With DFT-PBE, we obtain for PdPtGe2 (Pmn2_1) (external pressure of 2.5 GPa) a V/N of 16.4 A^3/atom.
Calculations on CdSSe4 (Pmn2_1) (uniaxial strain ε = +1.6% along [100]) with r²SCAN+rVV10 yield a theoretical lowest direct bandgap of 0.863 eV.
With DFT (LDA), we obtain for Rh2O3(II)-type indium oxide (+1.5% biaxial (001) strain at constant perpendicular cell length) a theoretical lowest direct bandgap of 0.706 eV. In experiments on unstrained In2O3 (Ia-3), the band gap is 2.95 eV (ceramic, diffuse reflectance).
Calculations on GaBP2 (R3m) with MACE-MPA-0 (machine-learned potential) yield a Hill-averaged shear modulus GH of 46.07 GPa, an E_VRH of 119.0 GPa, a C11 of 143.5 GPa, a C12 of 54.47 GPa, a C13 of 64.00 GPa and a C33 of 228.6 GPa.